Relaxed structures from a DFT study of interstitial Ta in MoTe2 (P63/mmc)

They can include metastable forms and reference structures, such as a clean host or a free molecule. Learned potentials proposed many of the starting structures, and made any amorphous part.

A periodic cell (Mo38TaTe76, charge +3, net moment 2 μB), relaxed in r2SCAN+rVV10:
115
Lattice="-12.3977 -9.2029 0 -14.1688 6.1353 0 -7.0844 0 -14.1809" pbc="T T T"
Te -17.677 -8.158 -12.358
Te -26.577 -5.102 -12.423
Te -23.039 -5.086 -12.43
Te -19.478 -5.102 -12.424
Te -15.917 -5.082 -12.427
Te -21.252 -2.055 -12.421
Te -17.701 -2.054 -12.423
Te -28.309 -2.037 -12.428
Te -24.795 -2.039 -12.434
Te -14.16 -2.026 -12.421
Te -10.632 -2.043 -12.423
Te -26.555 1.036 -12.42
Te -23.035 1.002 -12.429
Te -19.472 0.993 -12.427
Te -15.955 1.026 -12.421
Te -12.426 1.033 -12.426
Te -8.882 1.041 -12.354
Te -21.253 4.056 -12.356
Te -17.704 4.087 -12.425
Mo -19.478 -7.117 -10.594
Mo -15.894 -7.128 -10.623
Mo -28.348 -4.078 -10.624
Mo -24.8 -4.076 -10.631
Mo -21.253 -4.103 -10.623
Mo -17.704 -4.1 -10.621
Mo -14.158 -4.072 -10.627
Mo -26.554 -1.019 -10.629
Mo -23.03 -1.028 -10.629
Mo -19.475 -1.037 -10.628
Mo -15.939 -1.019 -10.625
Mo -12.387 -1.007 -10.621
Mo -8.884 -1.039 -10.592
Mo -21.252 1.997 -10.623
Mo -24.78 2.056 -10.622
Mo -17.726 2.05 -10.623
Mo -14.183 2.052 -10.628
Mo -10.669 2.074 -10.626
Mo -19.448 5.098 -10.597
Te -17.685 -8.163 -8.824
Te -23.039 -5.099 -8.824
Te -19.478 -5.096 -8.803
Te -15.917 -5.096 -8.821
Te -12.389 -5.104 -8.832
Te -21.254 -2.051 -8.832
Te -28.319 -2.033 -8.822
Te -24.795 -2.041 -8.823
Te -17.703 -2.048 -8.826
Te -14.164 -2.03 -8.826
Te -10.636 -2.045 -8.804
Te -23.024 1.009 -8.821
Te -19.482 1 -8.822
Te -15.949 1.026 -8.829
Te -12.413 1.039 -8.822
Te -8.876 1.04 -8.824
Te -21.249 4.066 -8.823
Te -17.7 4.085 -8.808
Te -14.173 4.1 -8.831
Te -19.478 -7.169 -5.351
Te -15.951 -7.153 -5.373
Te -12.401 -7.134 -5.359
Te -24.775 -4.108 -5.358
Te -21.237 -4.107 -5.36
Te -17.701 -4.094 -5.353
Te -14.169 -4.068 -5.36
Te -10.626 -4.076 -5.36
Te -23.014 -1.022 -5.378
Te -19.487 -1.038 -5.355
Te -15.947 -1.019 -5.355
Te -12.396 -1.017 -5.35
Te -8.856 -1.026 -5.358
Te -5.332 -1.035 -5.359
Te -17.734 2.028 -5.36
Te -14.173 2.028 -5.378
Te -10.611 2.032 -5.358
Te -15.966 5.096 -5.358
Te -21.262 2.036 -5.35
Mo -14.202 -8.166 -3.585
Mo -22.982 -5.141 -3.556
Mo -19.467 -5.12 -3.554
Mo -15.925 -5.118 -3.559
Mo -12.398 -5.065 -3.559
Mo -8.871 -5.124 -3.559
Mo -21.263 -2.061 -3.561
Mo -24.766 -2.029 -3.59
Mo -17.711 -2.049 -3.556
Mo -14.175 -2.031 -3.554
Mo -10.621 -2.039 -3.553
Mo -7.097 -2.049 -3.552
Mo -19.493 1.004 -3.555
Mo -15.947 1.033 -3.56
Mo -12.398 1.036 -3.559
Mo -8.851 1.008 -3.551
Mo -5.302 1.01 -3.557
Mo -17.756 4.061 -3.558
Mo -14.173 4.05 -3.588
Te -15.946 -7.154 -1.757
Te -12.398 -7.125 -1.826
Te -24.769 -4.108 -1.828
Te -21.224 -4.101 -1.756
Te -17.695 -4.094 -1.761
Te -14.178 -4.061 -1.755
Te -10.616 -4.07 -1.753
Te -7.096 -4.104 -1.761
Te -23.018 -1.025 -1.76
Te -19.49 -1.042 -1.76
Te -15.95 -1.013 -1.759
Te -12.398 -1.012 -1.76
Te -5.342 -1.031 -1.753
Te -17.734 2.015 -1.755
Te -14.173 2.036 -1.758
Te -10.612 2.019 -1.752
Te -7.074 2.034 -1.759
Te -15.973 5.09 -1.824
Te -8.856 -1.029 -1.748
Ta 0 0 0

A periodic cell (Mo38TaTe76, charge +1, net moment 2 μB), relaxed in r2SCAN+rVV10:
115
Lattice="-12.3977 -9.2029 0 -14.1688 6.1353 0 -7.0844 0 -14.1809" pbc="T T T"
Te -21.3 -7.96 -12.521
Te -23.016 -4.976 -12.453
Te -19.487 -4.915 -12.549
Te -14.21 -2.086 -12.464
Te -19.296 0.946 -12.532
Te -26.719 0.956 -12.54
Te -21.048 3.968 -12.511
Te -17.56 4.023 -12.517
Te -26.509 -5.083 -12.439
Te -15.998 -5.128 -12.439
Te -28.37 -2.06 -12.429
Te -24.812 -1.972 -12.449
Te -17.678 -2.03 -12.436
Te -10.738 -2.05 -12.421
Te -21.259 -1.947 -12.438
Te -15.845 1.014 -12.438
Te -12.349 1.041 -12.425
Te -23.031 1.136 -12.354
Te -17.81 -8.188 -12.342
Mo -15.961 -7.151 -10.635
Mo -19.575 -6.738 -10.635
Mo -11.001 -4.19 -10.636
Mo -28.3 -4.115 -10.636
Mo -17.739 -4.061 -10.635
Mo -14.212 -4.13 -10.636
Mo -24.785 -4 -10.637
Mo -21.219 -3.983 -10.636
Mo -26.602 -1.001 -10.636
Mo -23.048 -0.977 -10.637
Mo -19.44 -0.993 -10.636
Mo -15.905 -1.026 -10.636
Mo -12.532 -1.023 -10.637
Ta -7.528 -0.159 -10.638
Mo -20.873 1.912 -10.637
Mo -17.619 2.017 -10.637
Mo -14.107 2.076 -10.636
Mo -10.644 2.222 -10.637
Mo -23.01 3.405 -10.638
Mo -19.209 4.923 -10.636
Te -17.81 -8.188 -8.93
Te -10.736 -2.048 -8.853
Te -23.031 1.137 -8.922
Te -15.996 -5.128 -8.832
Te -23.016 -4.977 -8.821
Te -28.368 -2.061 -8.843
Te -14.208 -2.085 -8.808
Te -24.811 -1.973 -8.824
Te -17.676 -2.028 -8.836
Te -21.258 -1.948 -8.835
Te -15.846 1.015 -8.835
Te -12.348 1.041 -8.848
Te -8.901 1.241 -8.753
Te -21.048 3.969 -8.765
Te -17.559 4.022 -8.756
Te -14.11 4.12 -8.833
Te -12.549 -5.181 -8.732
Te -19.487 -4.915 -8.721
Te -19.296 0.947 -8.742
Te -10.631 -4.096 -5.354
Te -12.403 -1.023 -5.352
Te -8.847 -1.025 -5.36
Te -19.471 -7.152 -5.346
Te -15.94 -7.161 -5.34
Te -12.407 -7.164 -5.333
Te -24.799 -4.091 -5.337
Te -21.259 -4.084 -5.34
Te -17.708 -4.084 -5.336
Te -14.178 -4.088 -5.339
Te -23.029 -1.023 -5.348
Te -19.481 -1.026 -5.334
Te -15.943 -1.017 -5.339
Te -5.301 -1.021 -5.336
Te -21.251 2.032 -5.34
Te -17.706 2.047 -5.327
Te -14.168 2.048 -5.336
Te -10.63 2.052 -5.347
Te -15.936 5.114 -5.323
Mo -8.861 -5.118 -3.55
Mo -10.624 -2.046 -3.566
Mo -7.083 -2.047 -3.555
Mo -8.85 1.024 -3.562
Mo -14.174 -8.178 -3.53
Mo -23.024 -5.11 -3.544
Mo -19.482 -5.108 -3.548
Mo -15.944 -5.113 -3.544
Mo -12.401 -5.109 -3.549
Mo -24.795 -2.043 -3.547
Mo -21.261 -2.041 -3.545
Mo -17.709 -2.043 -3.538
Mo -14.173 -2.04 -3.547
Mo -19.481 1.019 -3.54
Mo -15.938 1.022 -3.539
Mo -12.394 1.019 -3.55
Mo -5.313 1.024 -3.542
Mo -17.708 4.091 -3.53
Mo -14.165 4.089 -3.532
Te -21.251 -4.087 -1.751
Te -14.173 -4.085 -1.753
Te -10.624 -4.084 -1.762
Te -7.091 -4.09 -1.757
Te -12.389 -1.031 -1.761
Te -8.855 -1.022 -1.766
Te -10.616 2.039 -1.761
Te -7.087 2.046 -1.754
Te -15.949 -7.15 -1.743
Te -12.392 -7.151 -1.748
Te -24.788 -4.085 -1.746
Te -17.712 -4.091 -1.747
Te -23.032 -1.021 -1.744
Te -19.486 -1.028 -1.748
Te -15.938 -1.02 -1.74
Te -5.322 -1.023 -1.746
Te -17.712 2.041 -1.739
Te -14.161 2.033 -1.748
Te -15.935 5.112 -1.731

A periodic cell (Mo38TaTe76, charge -1), relaxed in r2SCAN+rVV10:
115
Lattice="-12.3977 -9.2029 0 -14.1688 6.1353 0 -7.0844 0 -14.1809" pbc="T T T"
Te -21.339 -7.998 -12.495
Te -19.526 -4.911 -12.536
Te -19.293 0.944 -12.528
Te -26.742 0.984 -12.532
Te -12.403 1.088 -12.461
Te -21.034 3.949 -12.504
Te -17.567 4.035 -12.52
Te -26.52 -5.056 -12.432
Te -16.028 -5.128 -12.443
Te -23.033 -4.985 -12.417
Te -14.204 -2.068 -12.436
Te -28.386 -2.043 -12.419
Te -17.692 -2.035 -12.439
Te -10.731 -1.98 -12.377
Te -24.829 -1.947 -12.446
Te -21.281 -1.922 -12.435
Te -15.86 1.017 -12.43
Te -23.061 1.165 -12.357
Te -17.847 -8.174 -12.338
Mo -15.993 -7.145 -10.635
Mo -19.629 -6.745 -10.635
Mo -28.317 -4.101 -10.635
Mo -17.761 -4.056 -10.635
Mo -14.252 -4.146 -10.636
Mo -11.027 -4.146 -10.636
Mo -24.801 -3.963 -10.634
Mo -21.23 -3.944 -10.635
Mo -26.617 -0.976 -10.635
Mo -19.449 -0.994 -10.635
Mo -15.939 -1.031 -10.636
Mo -23.068 -0.948 -10.635
Mo -12.539 -0.904 -10.637
Ta -7.528 -0.205 -10.638
Mo -20.879 1.891 -10.637
Mo -17.626 2.027 -10.637
Mo -14.128 2.102 -10.636
Mo -10.722 2.166 -10.637
Mo -22.991 3.403 -10.638
Mo -19.21 4.94 -10.636
Te -17.847 -8.173 -8.933
Te -23.032 -4.988 -8.853
Te -28.386 -2.045 -8.85
Te -10.73 -1.978 -8.899
Te -23.06 1.166 -8.918
Te -16.028 -5.128 -8.828
Te -14.203 -2.067 -8.837
Te -17.69 -2.034 -8.832
Te -24.827 -1.947 -8.823
Te -21.281 -1.922 -8.835
Te -15.859 1.018 -8.842
Te -12.403 1.087 -8.812
Te -8.941 1.202 -8.781
Te -21.035 3.949 -8.771
Te -17.567 4.034 -8.752
Te -14.124 4.147 -8.837
Te -12.573 -5.152 -8.74
Te -19.525 -4.911 -8.735
Te -19.292 0.946 -8.745
Te -19.472 -7.154 -5.35
Te -10.631 -4.096 -5.355
Te -12.4 -1.023 -5.355
Te -8.844 -1.027 -5.362
Te -10.628 2.051 -5.35
Te -15.939 -7.163 -5.341
Te -12.407 -7.163 -5.335
Te -24.798 -4.091 -5.339
Te -21.258 -4.083 -5.343
Te -17.707 -4.085 -5.339
Te -14.178 -4.088 -5.341
Te -23.029 -1.023 -5.347
Te -19.48 -1.026 -5.334
Te -15.942 -1.017 -5.342
Te -5.299 -1.021 -5.336
Te -21.249 2.032 -5.34
Te -17.706 2.048 -5.327
Te -14.171 2.05 -5.337
Te -15.935 5.114 -5.324
Mo -19.482 -5.108 -3.55
Mo -8.861 -5.117 -3.55
Mo -10.622 -2.046 -3.565
Mo -7.081 -2.047 -3.554
Mo -12.393 1.019 -3.552
Mo -8.849 1.023 -3.564
Mo -14.172 -8.178 -3.53
Mo -23.022 -5.111 -3.545
Mo -15.944 -5.114 -3.544
Mo -12.401 -5.109 -3.548
Mo -24.796 -2.043 -3.545
Mo -21.26 -2.042 -3.544
Mo -17.707 -2.043 -3.539
Mo -14.171 -2.039 -3.549
Mo -19.48 1.019 -3.538
Mo -15.939 1.022 -3.537
Mo -5.313 1.025 -3.542
Mo -17.706 4.091 -3.529
Mo -14.163 4.09 -3.532
Te -21.25 -4.089 -1.751
Te -14.172 -4.084 -1.752
Te -10.625 -4.084 -1.76
Te -7.091 -4.09 -1.754
Te -12.387 -1.03 -1.761
Te -8.854 -1.022 -1.764
Te -10.615 2.038 -1.762
Te -7.09 2.048 -1.754
Te -15.948 -7.151 -1.741
Te -12.394 -7.15 -1.744
Te -24.785 -4.086 -1.744
Te -17.712 -4.091 -1.746
Te -23.031 -1.022 -1.743
Te -19.485 -1.028 -1.746
Te -15.937 -1.021 -1.741
Te -5.32 -1.023 -1.743
Te -17.712 2.043 -1.735
Te -14.159 2.032 -1.747
Te -15.933 5.112 -1.728

A periodic cell (Mo38TaTe76, net moment 1 μB), relaxed in r2SCAN+rVV10:
115
Lattice="-12.3977 -9.2029 0 -14.1688 6.1353 0 -7.0844 0 -14.1809" pbc="T T T"
Te -21.31 -7.957 -12.521
Te -19.509 -4.887 -12.54
Te -26.748 0.959 -12.533
Te -19.307 0.968 -12.527
Te -12.367 1.057 -12.464
Te -21.063 3.986 -12.505
Te -17.574 4.04 -12.517
Te -26.516 -5.075 -12.433
Te -16.025 -5.121 -12.445
Te -23.022 -4.984 -12.414
Te -28.388 -2.054 -12.422
Te -14.2 -2.072 -12.434
Te -24.826 -1.96 -12.447
Te -17.687 -2.012 -12.435
Te -10.756 -2.05 -12.423
Te -21.276 -1.913 -12.443
Te -15.851 1.029 -12.429
Te -23.057 1.16 -12.352
Te -17.835 -8.166 -12.334
Mo -15.983 -7.138 -10.634
Mo -19.62 -6.722 -10.635
Mo -11.029 -4.17 -10.636
Mo -28.317 -4.108 -10.635
Mo -14.248 -4.149 -10.636
Mo -24.801 -3.979 -10.636
Mo -17.751 -4.041 -10.636
Mo -21.219 -3.93 -10.636
Mo -26.619 -0.996 -10.635
Mo -23.064 -0.955 -10.637
Mo -19.457 -0.971 -10.636
Mo -15.922 -1.013 -10.636
Mo -12.499 -0.945 -10.637
Ta -7.541 -0.156 -10.636
Mo -20.895 1.926 -10.636
Mo -17.632 2.038 -10.636
Mo -14.094 2.08 -10.636
Mo -10.687 2.157 -10.637
Mo -23.022 3.422 -10.638
Mo -19.221 4.945 -10.634
Te -17.836 -8.165 -8.934
Te -23.021 -4.985 -8.858
Te -10.754 -2.048 -8.85
Te -23.056 1.16 -8.923
Te -16.024 -5.12 -8.825
Te -28.386 -2.056 -8.847
Te -14.198 -2.07 -8.839
Te -24.823 -1.96 -8.823
Te -17.687 -2.011 -8.838
Te -21.276 -1.912 -8.83
Te -15.85 1.03 -8.843
Te -12.367 1.057 -8.81
Te -8.912 1.247 -8.751
Te -21.064 3.986 -8.768
Te -17.573 4.038 -8.753
Te -14.118 4.128 -8.839
Te -12.577 -5.176 -8.739
Te -19.51 -4.886 -8.732
Te -19.307 0.968 -8.745
Te -10.632 -4.097 -5.354
Te -12.402 -1.023 -5.351
Te -8.846 -1.026 -5.362
Te -19.471 -7.152 -5.348
Te -15.939 -7.162 -5.341
Te -12.408 -7.164 -5.334
Te -24.798 -4.092 -5.337
Te -21.259 -4.085 -5.342
Te -17.707 -4.084 -5.339
Te -14.178 -4.087 -5.341
Te -23.03 -1.023 -5.349
Te -19.48 -1.027 -5.336
Te -15.942 -1.017 -5.341
Te -5.298 -1.021 -5.336
Te -21.25 2.032 -5.342
Te -17.705 2.046 -5.328
Te -14.17 2.049 -5.335
Te -10.63 2.051 -5.346
Te -15.935 5.113 -5.323
Mo -8.861 -5.118 -3.551
Mo -10.622 -2.046 -3.566
Mo -7.082 -2.047 -3.557
Mo -8.849 1.023 -3.564
Mo -14.173 -8.179 -3.53
Mo -23.023 -5.11 -3.544
Mo -19.481 -5.107 -3.549
Mo -15.944 -5.113 -3.546
Mo -12.401 -5.109 -3.549
Mo -24.795 -2.043 -3.546
Mo -21.261 -2.042 -3.546
Mo -17.707 -2.043 -3.54
Mo -14.172 -2.04 -3.547
Mo -19.481 1.019 -3.541
Mo -15.938 1.022 -3.537
Mo -12.393 1.019 -3.549
Mo -5.312 1.025 -3.543
Mo -17.707 4.09 -3.53
Mo -14.163 4.09 -3.531
Te -21.25 -4.088 -1.751
Te -14.172 -4.085 -1.752
Te -10.624 -4.084 -1.762
Te -7.091 -4.09 -1.757
Te -12.388 -1.031 -1.761
Te -8.854 -1.023 -1.766
Te -10.614 2.038 -1.761
Te -7.088 2.047 -1.755
Te -15.948 -7.15 -1.744
Te -12.393 -7.15 -1.748
Te -24.787 -4.085 -1.744
Te -17.711 -4.091 -1.747
Te -23.031 -1.021 -1.745
Te -19.486 -1.029 -1.749
Te -15.938 -1.021 -1.741
Te -5.321 -1.023 -1.747
Te -17.713 2.04 -1.738
Te -14.16 2.033 -1.746
Te -15.935 5.112 -1.729

A periodic cell (Mo38TaTe76, charge +2, net moment 1 μB), relaxed in r2SCAN+rVV10:
115
Lattice="-12.3977 -9.2029 0 -14.1688 6.1353 0 -7.0844 0 -14.1809" pbc="T T T"
Te -21.268 -7.944 -12.568
Te -19.454 -4.923 -12.554
Te -22.991 -4.987 -12.456
Te -14.181 -2.097 -12.488
Te -26.687 0.941 -12.54
Te -19.283 0.949 -12.543
Te -21.061 3.983 -12.513
Te -17.549 4.013 -12.515
Te -26.485 -5.104 -12.442
Te -15.962 -5.131 -12.429
Te -28.344 -2.079 -12.432
Te -10.709 -2.083 -12.431
Te -24.79 -1.992 -12.446
Te -21.23 -1.964 -12.43
Te -17.645 -2.029 -12.428
Te -15.814 1.009 -12.428
Te -12.296 1.009 -12.421
Te -22.999 1.112 -12.351
Te -17.781 -8.2 -12.334
Mo -15.93 -7.168 -10.635
Mo -19.565 -6.74 -10.636
Mo -28.282 -4.13 -10.636
Mo -17.718 -4.063 -10.635
Mo -14.168 -4.108 -10.635
Mo -24.759 -4.024 -10.637
Mo -21.193 -4.016 -10.637
Mo -12.513 -1.068 -10.637
Mo -26.585 -1.017 -10.635
Mo -23.025 -0.998 -10.635
Mo -19.415 -0.982 -10.635
Mo -15.853 -1.042 -10.635
Ta -7.587 -0.126 -10.637
Mo -25.145 1.925 -10.635
Mo -20.842 1.918 -10.636
Mo -17.615 2.014 -10.636
Mo -14.059 2.062 -10.637
Mo -10.582 2.22 -10.637
Mo -22.987 3.382 -10.636
Mo -19.219 4.904 -10.636
Te -17.783 -8.2 -8.938
Te -12.297 1.009 -8.854
Te -22.998 1.112 -8.918
Te -15.962 -5.131 -8.841
Te -22.992 -4.987 -8.82
Te -28.344 -2.079 -8.838
Te -14.179 -2.095 -8.783
Te -10.708 -2.082 -8.841
Te -24.79 -1.993 -8.826
Te -21.229 -1.965 -8.842
Te -17.646 -2.028 -8.841
Te -15.813 1.01 -8.845
Te -21.06 3.983 -8.759
Te -17.55 4.013 -8.758
Te -14.087 4.098 -8.831
Te -12.518 -5.195 -8.729
Te -19.455 -4.924 -8.718
Te -19.282 0.95 -8.729
Te -8.87 1.259 -8.707
Te -10.629 -4.096 -5.352
Te -23.028 -1.023 -5.351
Te -8.849 -1.023 -5.357
Te -19.472 -7.152 -5.342
Te -15.941 -7.161 -5.343
Te -12.406 -7.163 -5.335
Te -24.799 -4.091 -5.337
Te -21.259 -4.084 -5.337
Te -17.709 -4.084 -5.336
Te -14.179 -4.087 -5.339
Te -19.482 -1.027 -5.334
Te -15.943 -1.017 -5.338
Te -12.404 -1.022 -5.348
Te -5.301 -1.022 -5.337
Te -21.251 2.034 -5.34
Te -17.705 2.046 -5.328
Te -14.168 2.048 -5.336
Te -10.633 2.053 -5.34
Te -15.938 5.113 -5.325
Mo -8.861 -5.12 -3.551
Mo -10.624 -2.047 -3.563
Mo -7.083 -2.047 -3.555
Mo -8.85 1.024 -3.559
Mo -14.174 -8.178 -3.534
Mo -23.025 -5.109 -3.542
Mo -19.482 -5.109 -3.546
Mo -15.944 -5.114 -3.545
Mo -12.401 -5.108 -3.55
Mo -24.794 -2.044 -3.548
Mo -21.262 -2.041 -3.544
Mo -17.708 -2.043 -3.538
Mo -14.173 -2.041 -3.546
Mo -19.48 1.019 -3.541
Mo -15.937 1.022 -3.538
Mo -12.395 1.019 -3.546
Mo -5.313 1.023 -3.543
Mo -17.71 4.089 -3.532
Mo -14.165 4.089 -3.533
Te -12.392 -7.151 -1.754
Te -21.252 -4.087 -1.75
Te -14.173 -4.086 -1.754
Te -10.624 -4.085 -1.761
Te -7.092 -4.091 -1.759
Te -12.39 -1.032 -1.759
Te -8.856 -1.022 -1.764
Te -10.617 2.041 -1.759
Te -7.087 2.045 -1.751
Te -15.95 -7.15 -1.747
Te -24.789 -4.083 -1.746
Te -17.712 -4.09 -1.747
Te -23.032 -1.021 -1.743
Te -19.487 -1.027 -1.749
Te -15.939 -1.019 -1.74
Te -5.323 -1.024 -1.747
Te -17.712 2.04 -1.741
Te -14.163 2.036 -1.747
Te -15.937 5.113 -1.735

A periodic cell (Mo18TaTe36, charge +2, net moment 1 μB), relaxed in HSE06 with forces of up to 0.10 eV/Å left:
55
Lattice="10.6266 0 0 5.3133 9.2029 0 0 0 14.1809" pbc="T T T"
Te 10.598 4.192 1.535
Te 8.822 1.217 1.569
Te 7.224 4.068 1.627
Te 8.948 7.116 1.643
Te 5.492 7.045 1.677
Te 5.323 1.057 1.759
Te 12.386 7.251 1.764
Te 1.684 1.018 1.852
Te 3.547 4.181 1.85
Mo 3.533 2.04 3.529
Mo 7.091 2.147 3.529
Mo 10.52 2.436 3.531
Mo 5.69 4.999 3.53
Mo 8.922 5.102 3.529
Mo 12.03 5.13 3.53
Mo 14.206 6.463 3.531
Mo 7.315 8.001 3.529
Mo 10.528 8.189 3.527
Ta 15.376 9.076 3.528
Te 1.685 1.018 5.208
Te 3.548 4.181 5.212
Te 5.324 1.055 5.298
Te 12.385 7.252 5.295
Te 7.225 4.066 5.433
Te 5.493 7.045 5.383
Te 8.948 7.116 5.414
Te 8.822 1.215 5.487
Te 10.598 4.191 5.524
Te 3.544 2.047 8.842
Te 7.083 2.043 8.858
Te 10.639 2.047 8.856
Te 5.318 5.107 8.853
Te 8.862 5.114 8.859
Te 12.411 5.122 8.856
Te 7.1 8.183 8.852
Te 10.637 8.185 8.852
Te 14.187 8.182 8.854
Mo 1.788 1.028 10.62
Mo 5.312 1.03 10.62
Mo 8.87 1.03 10.621
Mo 3.555 4.09 10.62
Mo 7.093 4.093 10.619
Mo 10.643 4.098 10.62
Mo 5.333 7.159 10.62
Mo 8.873 7.167 10.62
Mo 12.416 7.171 10.622
Te 3.544 2.047 12.398
Te 7.082 2.044 12.381
Te 10.64 2.047 12.384
Te 5.32 5.107 12.385
Te 8.862 5.114 12.38
Te 12.411 5.12 12.386
Te 7.101 8.184 12.387
Te 10.636 8.185 12.389
Te 14.188 8.181 12.388

A periodic cell (Mo18TaTe36, charge +1, net moment 2 μB), relaxed in HSE06:
55
Lattice="10.6266 0 0 5.3133 9.2029 0 0 0 14.1809" pbc="T T T"
Te 10.585 4.186 1.544
Te 8.823 1.198 1.632
Te 7.214 4.053 1.63
Te 5.298 1.077 1.746
Te 5.521 7.024 1.676
Te 8.967 7.112 1.655
Te 1.696 1.017 1.845
Te 12.375 7.265 1.77
Te 3.528 4.2 1.852
Mo 3.529 2.058 3.529
Mo 7.045 2.142 3.529
Mo 10.557 2.429 3.53
Mo 5.671 4.982 3.53
Mo 8.908 5.086 3.529
Mo 12.021 5.143 3.53
Mo 14.202 6.48 3.531
Mo 7.341 8 3.528
Mo 10.545 8.232 3.527
Ta 15.49 9.036 3.529
Te 1.697 1.017 5.213
Te 3.528 4.199 5.21
Te 5.299 1.075 5.31
Te 12.373 7.266 5.289
Te 8.822 1.196 5.425
Te 7.214 4.051 5.429
Te 5.521 7.025 5.383
Te 8.968 7.112 5.402
Te 10.585 4.185 5.515
Te 3.541 2.05 8.843
Te 7.084 2.043 8.856
Te 10.636 2.048 8.853
Te 5.318 5.105 8.853
Te 8.86 5.117 8.859
Te 12.408 5.123 8.854
Te 7.096 8.184 8.852
Te 10.635 8.187 8.852
Te 14.185 8.182 8.852
Mo 1.784 1.03 10.62
Mo 5.312 1.032 10.62
Mo 8.869 1.029 10.621
Mo 3.551 4.092 10.62
Mo 7.092 4.091 10.62
Mo 10.642 4.099 10.62
Mo 5.331 7.158 10.62
Mo 8.87 7.169 10.62
Mo 12.415 7.172 10.622
Te 3.541 2.049 12.397
Te 7.083 2.042 12.385
Te 10.637 2.048 12.386
Te 5.319 5.106 12.387
Te 8.86 5.115 12.381
Te 12.408 5.121 12.387
Te 7.096 8.185 12.388
Te 10.635 8.187 12.39
Te 14.186 8.181 12.39

A periodic cell (Mo18TaTe36, net moment 1 μB), relaxed in HSE06:
55
Lattice="10.6266 0 0 5.3133 9.2029 0 0 0 14.1809" pbc="T T T"
Te 7.217 4.048 1.627
Te 10.581 4.172 1.56
Te 5.277 1.089 1.727
Te 8.785 1.159 1.674
Te 5.534 7.025 1.668
Te 8.989 7.117 1.665
Te 12.382 7.274 1.792
Te 1.69 1.025 1.864
Te 3.543 4.208 1.856
Mo 3.555 2.069 3.529
Mo 6.982 2.147 3.529
Mo 10.495 2.422 3.531
Mo 5.702 4.997 3.53
Mo 8.912 5.087 3.529
Mo 12.043 5.126 3.531
Mo 14.223 6.478 3.531
Mo 7.35 7.976 3.528
Mo 10.552 8.293 3.528
Ta 15.537 9.015 3.529
Te 1.69 1.024 5.195
Te 3.543 4.207 5.207
Te 5.277 1.088 5.33
Te 12.381 7.275 5.268
Te 8.783 1.157 5.384
Te 7.218 4.046 5.432
Te 5.535 7.026 5.392
Te 8.989 7.117 5.393
Te 10.58 4.171 5.501
Te 10.632 2.047 8.85
Te 3.539 2.051 8.843
Te 14.184 8.181 8.85
Te 7.084 2.042 8.853
Te 5.318 5.106 8.852
Te 8.861 5.118 8.857
Te 12.405 5.123 8.851
Te 7.096 8.185 8.851
Te 10.636 8.189 8.851
Mo 1.779 1.031 10.619
Mo 5.312 1.034 10.62
Mo 8.867 1.028 10.621
Mo 3.548 4.094 10.62
Mo 7.092 4.091 10.62
Mo 10.64 4.096 10.62
Mo 5.331 7.159 10.619
Mo 8.87 7.17 10.62
Mo 12.414 7.171 10.621
Te 7.084 2.043 12.387
Te 10.633 2.047 12.389
Te 3.538 2.051 12.397
Te 5.318 5.106 12.386
Te 8.861 5.116 12.383
Te 12.406 5.121 12.388
Te 7.096 8.186 12.389
Te 10.637 8.189 12.39
Te 14.185 8.181 12.391

A periodic cell (Mo18TaTe36, charge -1), relaxed in HSE06:
55
Lattice="10.6266 0 0 5.3133 9.2029 0 0 0 14.1809" pbc="T T T"
Te 7.209 4.032 1.624
Te 10.577 4.164 1.566
Te 5.249 1.115 1.712
Te 8.782 1.153 1.714
Te 5.545 7.014 1.663
Te 9.013 7.108 1.681
Te 12.397 7.317 1.817
Te 1.69 1.001 1.854
Te 3.528 4.221 1.861
Mo 3.535 2.071 3.529
Mo 6.943 2.14 3.529
Mo 10.535 2.41 3.53
Mo 5.707 4.992 3.53
Mo 8.898 5.049 3.53
Mo 12.023 5.153 3.531
Mo 14.244 6.472 3.532
Mo 7.367 7.96 3.528
Mo 10.563 8.354 3.528
Ta 15.575 8.969 3.53
Te 1.69 1.001 5.204
Te 3.526 4.219 5.202
Te 12.396 7.318 5.243
Te 5.248 1.115 5.345
Te 8.78 1.151 5.344
Te 7.21 4.03 5.434
Te 5.547 7.015 5.398
Te 9.013 7.109 5.376
Te 10.576 4.163 5.495
Te 7.086 2.042 8.85
Te 10.63 2.047 8.846
Te 3.536 2.054 8.843
Te 12.404 5.125 8.847
Te 7.096 8.185 8.848
Te 10.636 8.191 8.849
Te 14.184 8.182 8.848
Te 5.318 5.105 8.851
Te 8.86 5.118 8.856
Mo 1.776 1.031 10.619
Mo 5.312 1.036 10.62
Mo 8.867 1.029 10.62
Mo 3.546 4.098 10.62
Mo 7.092 4.089 10.62
Mo 10.641 4.097 10.619
Mo 5.331 7.159 10.619
Mo 8.87 7.172 10.62
Mo 12.412 7.172 10.621
Te 7.085 2.042 12.39
Te 10.632 2.048 12.392
Te 3.536 2.054 12.396
Te 5.318 5.106 12.389
Te 8.861 5.116 12.383
Te 12.404 5.124 12.392
Te 7.096 8.186 12.392
Te 10.636 8.191 12.393
Te 14.185 8.181 12.392
